Q: What does HSE06@PBE give for BiSbO$_4$ (space group Cmmm, No. 65) (+0.8% uniaxial strain along [001])?
A: The theoretical band gap is 1.8 eV.

Q: What does HSE06@PBE give for InTe (space group C2/m, No. 12) (-1.5% biaxial strain in the (001) plane) (remark: doubtful: the step to a band edge, which was taken from another method's bands, may not hold here)?
A: The theoretical band gap is 0.5 eV.
As measured, unstrained InTe (I4/mcm) has a band gap of 0.22 eV (polycrystal, optical absorption).

Q: What does WC give for Mn2FeNi (space group P4/mmm) (-2.25% uniaxial strain along [110])?
A: The density of states within about 0.2 eV of the Fermi level is 1.068 states/eV per atom, the spin polarisation near the Fermi level is 27.82 % and the largest spin moment on one atom is 3.366 μB.

Q: What does DFT (LDA) give for vulcanite CuTe?
A: The volume is 22 Å³ per atom.
As measured, CuTe (Pmmn) has a volume of 21.37 Å³/atom (diffraction).

Task: estimate the MACE-MPA-0 (machine-learned potential) result for La$_2$FeSnS$_6$ (space group Fm$\bar{3}$m, No. 225) (remark: without LO-TO splitting).
Answer: highest zone-center phonon 329 cm⁻¹

Q: What does DFT-PBEsol give for ScGaAl2N4 (space group Pm) (+1.5% biaxial strain in the (010) plane)?
A: The energy relative to the unstrained cell is 5.394 meV/atom and the mean in-plane stress, positive in tension is 4.979 GPa.

Q: What does DFT-PBE give for Pb2Zr2N3F3 (space group Pmmm)?
A: The volume is 15 Å³ per atom.

Task: estimate the MACE-MPA-0 (machine-learned potential) result for BaAl$_2$PbO$_6$ (space group P4/mmm, No. 123).
Answer: bulk modulus 130 GPa

Task: estimate the DFT-PBE result for B20 NiSi (space group P2$_1$3, No. 198).
Answer: volume 12 Å³ per atom
In experiments on NiSi (Pnma), the volume is 12.10 Å³/atom (diffraction).

Q: What does DFT-r2SCAN give for ordered In$_{0.5}$Ga$_{0.5}$P (space group P3m1, No. 156) (-3% biaxial strain in the (0001) plane)?
A: The energy relative to the unstrained cell is 22.69 meV/atom and the mean in-plane stress, positive in tension is -5.520 GPa.

Task: estimate the BLYP result for TlAlPAs (space group Pmm2, No. 25).
Answer: shear modulus (Hill average) 28.78 GPa, Young's modulus (Hill average) 71.69 GPa, Poisson's ratio (Hill average) 0.245, longitudinal speed of sound in a polycrystal 4.109 km/s, transverse speed of sound in a polycrystal 2.387 km/s and elastic Debye temperature 260.6 K

Q: What does PBE+D3(BJ) give for ordered W$_{0.25}$Mo$_{0.75}$S$_2$ (space group P$\bar{6}$m2, No. 187) (+0.5% biaxial strain in the (0001) plane)?
A: The theoretical band gap is 0.8 eV.